Calculated properties

monoclinic Cr₂TiPo₄ (space group C2/m) was studied in r²SCAN, where its E_form equals -0.32 eV per atom.

Within r²SCAN, monoclinic GaZnAgTe₃ (space group Cm) is found to have an E_form of -0.40 eV per atom.

Within r²SCAN, CuInAl4S8 (space group R3m) is found to have an E_form of -1.06 eV per atom.

Within r²SCAN, monoclinic IrY₆Se₅ (space group C2/m) is found to have an E_form of -1.89 eV per atom.

LuMoSi (space group Pnma) was studied in r²SCAN, where its E_form equals -0.61 eV per atom.

orthorhombic Bi₂SeS₂ (space group Pnma) was studied in r2SCAN+rVV10, where its E_form equals -0.45 eV per atom.

Within r2SCAN+rVV10, rhombohedral Cr₃ScMg₂S₈ (space group R-3m) is found to have an E_form of -1.44 eV per atom.

Within HSE06+D3, orthorhombic Cd₂HgSe₂S (space group Cmc2₁) is found to have an E_form of -0.55 eV per atom.

trigonal Sc₂La₂O (space group P-3m1) was studied in r²SCAN, where its E_form equals -1.13 eV per atom.

monoclinic TaMgLaCaO₆ (space group P2₁) was studied in r2SCANh, where its E_form equals -3.42 eV per atom.

Within r²SCAN, orthorhombic InCa₂PN₄ (space group Pmn2₁) is found to have an E_form of -0.86 eV per atom.

Within r²SCAN, monoclinic Ga₂Fe₈Si (space group C2/m) is found to have an E_form of -0.11 eV per atom.

Within r²SCAN, orthorhombic SnScH (space group Pnma) is found to have an E_form of -0.46 eV per atom.

Within HSE, tetragonal Cd₅OS₄ (space group I-4m2) is found to have an E_form of -0.79 eV per atom.

Within HSE06+D3, trigonal In₂CdS₄ (space group P-3m1) is found to have an E_form of -0.61 eV per atom.

tetragonal ZnMgTe₂ (space group P-4m2) was studied in HSEsol, where its E_form equals -0.78 eV per atom.

Within r²SCAN, hexagonal Ga₂Y (space group P6/mmm) is found to have an E_form of -0.78 eV per atom. In experiments on it, the formation enthalpy is -204 kJ/mol (give or take 0.024, by direct synthesis calorimetry).

Within r²SCAN, tetragonal MgCa₈ (space group I4/mmm) is found to have an E_form of 0.00 eV per atom.

orthorhombic CdMg₃S₄ (space group Pmn2₁) was studied in HSE, where its E_form equals -1.38 eV per atom.

Within r²SCAN, orthorhombic PtRhCa₂P₂ (space group Pmc2₁) is found to have an E_form of -1.06 eV per atom.

Within r²SCAN, trigonal Nb₂TiO₆ (space group P321) is found to have an E_form of -2.92 eV per atom.

Within r2SCAN+rVV10, hexagonal AlTe (space group P6₃/mmc) is found to have an E_form of -0.44 eV per atom.

epsilon-SnCu₃ (space group Pmmn) was studied in r²SCAN, where its E_form equals 0.03 eV per atom. In experiments on it, the formation enthalpy is -32.8 kJ/mol (orthorhombic Cu3Ti type).

Ti3Se2S4 (space group C2/m) was studied in r2SCAN+D4, where its E_form equals -1.45 eV per atom.

Within r²SCAN, Rb3DyV2O8 (space group P-3m1) is found to have an E_form of -2.80 eV per atom.

tetragonal CaTe (space group I-4m2) was studied in r2SCAN+rVV10, where its E_form equals -1.63 eV per atom. As measured, CaTe (NaCl type, Fm-3m) has a formation enthalpy of -65 kcal/mol (298 K).

KCa(CO3)F (space group P-6m2) was studied in r²SCAN, where its E_form equals -2.62 eV per atom.

Within r²SCAN, MnP-type IrSi (space group Pnma) is found to have an E_form of -0.73 eV per atom. Measurements on IrSi (Pnma) find a formation enthalpy of -128.8 kJ/mol (powder, high-temperature direct synthesis calorimetry).

orthorhombic ZnCsPO₄ (space group Pnma) was studied in r2SCAN+rVV10, where its E_form equals -2.34 eV per atom.

Within r²SCAN, orthorhombic Zn₅Ni₅Sr₂ (space group Pmmm) is found to have an E_form of -0.20 eV per atom.

Within r2SCAN+U, rhombohedral CrSb₃P₆O₂₄ (space group R3) is found to have an E_form of -2.21 eV per atom.

Within r²SCAN, scheelite-type LaAsO₄ is found to have an E_form of -2.60 eV per atom. Experimentally, LaAsO4 (P21/c) has a formation enthalpy of -2.6894 eV/atom (298 K).